{"formula": "cubic LaAlO3", "experimental value": "LaAlO3 (perovskite, R-3c): band gap = 5.6 eV", "xc": "HSE06@PBE", "calculated minimum direct band gap [eV]": 5.313}
{"formula": "PbCl2", "case": "free-standing 2D crystal", "xc": "DFT (LDA)", "calculated minimum direct band gap [eV]": 3.432}
{"formula": "NaBiO2", "sg": "R-3m", "xc": "DFT (LDA)", "calculated minimum direct band gap [eV]": 1.502}
{"formula": "Pd2Ni2SiGe3", "sg": "Pm, No. 6", "case": "biaxially strained by +3% in the (001) plane", "xc": "DFT-PBE", "N(E) within ~0.2 eV of EF [states/eV per atom]": 0.298}
{"formula": "wurtzite GaAs", "experimental value": "a = 3.989, c = 6.564 Å (powder); GaAs (zincblende, F-43m): density = 5.32 g/cm³ (300 K)", "xc": "DFT-PBE", "calculated density [g/cc]": 5.061, "average nearest-neighbor distance ⟨dNN⟩ [Å]": 2.486, "lattice parameter a [Å]": 4.052, "cell length c [Å]": 6.676, "shortest distance between gallium and a neighbouring atom [Å]": 2.486}
{"formula": "Mg2SSe", "sg": "P-4m2, No. 115", "xc": "DFT (LDA)", "average electron effective mass [m₀]": 0.22}
{"formula": "MnTe", "sg": "P63/mmc, No. 194", "experimental value": "a = 4.116, c = 6.661 Å (polycrystal, 4 K, neutron powder diffraction)", "xc": "DFT-PBEsol", "remark": "not the ground state; doubtful", "cell length c [Å]": 5.679, "average nearest-neighbor distance ⟨dNN⟩ [Å]": 2.769, "d_min(Te–first shell) [Å]": 2.769, "d_max from Te to its first coordination shell [Å]": 2.769}
{"formula": "TiN", "experimental value": "shear modulus = 173 GPa (Brillouin scattering), Young's modulus = 343 GPa, C11 = 625 GPa (cubic), C12 = 165 GPa (cubic)", "xc": "DFT-r2SCAN", "N(E) within ~0.2 eV of EF [states/eV per atom]": 0.407, "average electron speed at the Fermi level [10⁵ m/s]": 7.308, "G_VRH [GPa]": 197.8, "polycrystalline Young's modulus (Hill) [GPa]": 485.0, "elastic modulus C11 [GPa]": 611.0, "elastic modulus C12 [GPa]": 136.7}